Computed values

We ran GGA-PBE on Zr3Si5C8 in P3m1 (+2% uniaxial strain along [0001], other dimensions held) and found that its average nearest-neighbor distance is 1.976 Å, its minimum first-shell coordination distance d_min of C is 1.892 Å and its distance from carbon to the furthest atom in its first coordination sphere is 2.127 Å. We ran GGA-PBEsol on Ti2PdAu in Pmm2, no. 25 (+0.75% strain applied along the [001] axis) and found that its average volume per atom is 15.7 Å³/atom. When Cu4ClI3 in Cm, no. 8 (at 2 GPa) is calculated with GGA-PBEsol, the direction-averaged hole mass mh (harmonic mean) is 0.463 m0. Experiment gives NaF (Fm-3m) a volume of 12.44 Å³/atom (303 K, diffraction). We ran PBE+D4 on B1 NaF and found that its average volume per atom is 12.8 Å³/atom. We ran PET-MAD-S 1.6+D3(BJ) (machine-learned potential) on CdHgTe2 in P3m1, no. 156 and found that its wavenumber of the lowest-lying optical phonon at the Brillouin zone centre (negative if imaginary) is 24.23 cm⁻¹. We ran GGA-PBEsol on Cs2PtC2 in P-3m1, no. 164 (+1.5% strain applied along the [0001] axis) and found that its conduction-band effective mass is 0.35 m0. When BaF2 (Fm-3m) is measured, the volume is 19.86 Å³/atom (diffraction). We ran CHGNet 0.3.0 (machine-learned potential) on fluorite-type BaF2 and found that its average volume per atom is 20.6 Å³/atom. We ran HSE on Sn5GeSi10 in P2, no. 3 (under biaxial strain of +1% in the (100) plane) and found that its calculated Eg^dir is 0.415 eV. We ran revPBE on GdAg3B in Pm-3m (remark: doubtful) and found that its average DOS within approximately ±0.2 eV of the Fermi level is 0.401 states/eV per atom and its DOS spin polarization near EF is 42.01 %. As measured, unstrained MnO2 (P42/mnm) has an ordered moment of 2.34 μB (for Mn). When beta-MnO2 (under biaxial strain of -1.5% in the (001) plane) is calculated with GGA-PBEsol, the average DOS within approximately ±0.2 eV of the Fermi level is 0.243 states/eV per atom, the maximum local spin moment is 2.416 Bohr magnetons, the strain energy is 6.078 meV atom⁻¹ and the average in-plane stress (tensile positive) is -6.937 GPa. When HfZrGe2Se8 in P2, no. 3 is calculated with GGA-PBE, the mass density is 4.775 g cm⁻³, the average nearest-neighbor distance is 2.475 Å, the length of lattice vector a is 6.607 Å, the cell parameter along the b axis is 8.444 Å, the unit-cell edge length c is 6.728 Å and the β angle of the conventional unit cell is 104.1 deg. We ran GGA-PBEsol on a sheet of WS2 and found that its mean 2D Young's modulus is 148.4 N/m. We ran PET-OMAD-S (machine-learned potential) on InScO3 in C2/m, no. 12 ((010)-plane biaxial strain: +3%, cell clamped out of plane) and found that its strain energy is 22.91 meV atom⁻¹ and its average in-plane stress (tensile positive) is 9.174 GPa. When Mn2P2S3Se3 in R3, no. 146 ((0001)-plane biaxial strain: +1%, cell clamped out of plane) is calculated with rev-vdW-DF2, the magnetic moment per atom is 0.00 μB/atom. We ran Stillinger-Weber (force field) on 8H-ZnS in P6_3mc, no. 186 (+0.75% strain applied along the [0001] axis) and found that its strain energy is 0.241 meV atom⁻¹ and its stress along the uniaxial loading direction (positive for tension) is 0.534 GPa. When Ag (Fm-3m) at ambient pressure is measured, the volume is 16.87 Å³/atom (diffraction). When 3C-Ag (at 7.5 GPa) is calculated with revPBE, the average volume per atom is 17.0 Å³/atom.